DFT results

Within r2SCANh, Ag1 Ba6 O24 Sn8 Sr1 [Amm2, No. 38] is found to have a calculated electronic band gap of 1.62 eV.

Ba3 Pt1 S4 Se2 Zr1 [P2₁/c, No. 14] was studied in HSE06, where its calculated electronic band gap equals 2.48 eV.

Al2 Ga1 N3 [Cmc2₁, No. 36] was studied in an optimally tuned hybrid with spin-orbit coupling, where its calculated electronic band gap equals 5.44 eV. As measured, Al2 Ga1 N3 (alloy, P63mc) has a band gap of 4.87 eV (film, optical transmittance and reflectance).

Within HSE06, K14Pb17O24 [P1] is found to have a calculated electronic band gap of 2.24 eV.